First-principles data

crystal, space group, case, theory, remark, result, measured
C20H16, P-1, pressurized to 3 GPa, HLE16, doubtful, hole mass (harmonic mean over directions) 3.182 m_e, -
ZrSc5Ru8In2, P2/m, -, r2SCAN, -, volume 16.4 Å³ per atom, -
NbRuCo4, F-43m, -, LDA, doubtful, volume 11.4 Å³ per atom, -
NbTa2SiC4, P3m1, -, PET-MAD-S 1.6 (machine-learned potential), -, lowest optical phonon at the zone centre (negative if imaginary) 73.59 cm⁻¹, -
HfZrPtS6, Cm, -, rVV10, -, bulk modulus 39 GPa, -
Sb7O5F11, C2, pressurized to 5 GPa, PBEsol, -, longest distance from O to its first shell of neighbours 2.228 Å; change in volume -10.08 %, -
gray As, R-3m, +1.2% biaxial strain in the (0001) plane, r²SCAN+D3(BJ), without LO-TO splitting, highest zone-center phonon 251 cm⁻¹, "unstrained As (R-3m): highest zone-centre phonon 255.7 cm⁻¹ (single crystal, Raman scattering at room temperature)"
C15Bi2O15W3, P-1, pressurized to 2 GPa, HSE06, -, calculated smallest direct gap 2.696 eV, -
Ga6N2P3Sb, Pm, -, PBEsol, -, volume 17.9 Å³ per atom, -
CsCl-type TiAu, -, -, r²SCAN+rVV10, -, density of states within about 0.2 eV of the Fermi level 0.794 states/eV per atom; mean Fermi velocity 3.576 10⁵ m/s; spin polarisation near the Fermi level 21.66 %; largest spin moment on one atom 0.878 μB, "TiAu (orthorhombic Pmma): ordered moment 0.15 μB (for Ti, neutron diffraction)"
HfTaTeSSe2, Pm, under biaxial strain of +2.4% in the (001) plane, MVS, -, density of states within about 0.4 eV of the Fermi level 0.456 states/eV per atom, -
KSrGeO3F, P-6m2, -, PBEsol, -, density 3.333 g/cm³; mean distance to the nearest neighbour 2.027 Å; lattice constant a 5.780 Å; lattice constant c 4.586 Å; mean distance from the Ge site to its 3 nearest neighbours 1.696 Å, -
intermetallic Ir4NiCu, P3m1, -, r2SCAN, -, reflectance at 589 nm 67.98 %; refractive index at 589 nm 3.205; extinction coefficient at 589 nm 4.728; refractive index at 193 nm 1.081; extinction coefficient at 193 nm 1.899, -
Ga2SeSTe, Cc, strained +3% in shear between [010] and [001], HSE06, -, onset of strong absorption (10 per μm) 3.223 eV; reflectance at 589 nm 20.88 %; refractive index at 589 nm 2.683; extinction coefficient at 589 nm 0.000; refractive index at 193 nm 2.375; extinction coefficient at 193 nm 2.093, -
SnGa4S7, Pc, -, r2SCAN, -, calculated smallest direct gap 2.914 eV, band gap 3.1 eV (monoclinic)
C40 CrSi2, P6222, -1% uniaxial strain along [11-20], SCAN+rVV10, -, "energy relative to the unstrained cell 1.512 meV/atom; uniaxial stress, positive in tension -4.150 GPa", -
Nb, Im-3m, -, r2SCAN, -, density of states within about 0.2 eV of the Fermi level 1.472 states/eV per atom; mean Fermi velocity 5.794 10⁵ m/s, -
sodium manganese bismuth oxide (Na3Mn2BiO6), C2, under biaxial strain of +0.75% in the (001) plane, DD-r²SCANH, -, magnetic moment 0.00 μB per atom, -
CoNi7, Fm-3m, -, RPA@PBEsol, doubtful: it includes the strain energy of another functional's geometry, formation energy 0.01 eV per atom, -
hafnium tungsten titanium silicide (HfWTi2Si4), Pmm2, -, HISS, -, volume 15.2 Å³ per atom, -
Hf3NbCN2, Imm2, +1% uniaxial strain along [001], r2SCAN, -, "density of states within about 0.2 eV of the Fermi level 0.392 states/eV per atom; energy relative to the unstrained cell 1.466 meV/atom; uniaxial stress, positive in tension 3.723 GPa", -
intermetallic Sr2PtCu, P63/mmc, under biaxial strain of -3% in the (0001) plane, r²SCAN+SOC, -, volume 30.7 Å³ per atom, -
lanthanum platinum silicide (La2Pt5Si2), P4/mmm, -, vdW-DF3-opt2, -, calculated band gap 0.00 eV, -
intermetallic SrAuBi, P-6m2, -, HSE06, -, bulk modulus 45 GPa, -
Na6H2ClF3, Cm, -, SevenNet-0 (machine-learned potential), -, formation energy -1.67 eV per atom, -
TiVO4, I41md, -, PBEsol+DMFT, -, largest lasting moment of a d shell in the paramagnet 0.783 μB; largest instantaneous moment of a d shell 1.571 μB; mass enhancement of the quasiparticles 2.348, -
lakargiite (calcium zirconate), -, under biaxial strain of +2.4% in the (010) plane, r2SCAN, -, calculated band gap 4.37 eV, -
Rb4NaAgLi2Te4, I-42m, -, r2SCAN, -, volume 34.1 Å³ per atom, -
rhodium aluminum silicide (Rh3Al3Si), R-3m, -, r2SCAN, -, volume 14.4 Å³ per atom, -
intermetallic Ti2Ag5, I4/mmm, under uniaxial strain of +0.75% in the [100] direction, r2SCAN, -, "density of states within about 0.2 eV of the Fermi level 0.410 states/eV per atom; energy relative to the unstrained cell 0.153 meV/atom; uniaxial stress, positive in tension 0.503 GPa", -
δ-dinickel silicide, -, under uniaxial strain of -1% in the [010] direction, r2SCAN, -, lattice constant a 4.971 Å; lattice constant b 3.657 Å; lattice constant c 7.022 Å; density 7.570 g/cm³; mean distance to the nearest neighbour 2.292 Å; shortest distance from Si to its first shell of neighbours 2.282 Å, "Ni2Si (Pnma): a = 5.009 Å (powder, X-ray diffraction, on the paper's own axes); unstrained Ni2Si (orthorhombic, Pnma): density 7.23 g/cm³"
In5BN5As, Cm, -, SevenNet-0 (machine-learned potential), "doubtful: the cells may differ in a second way, such as a distortion that only some of them made, so their differences needn't come from the stated change", volume 17.0 Å³ per atom, -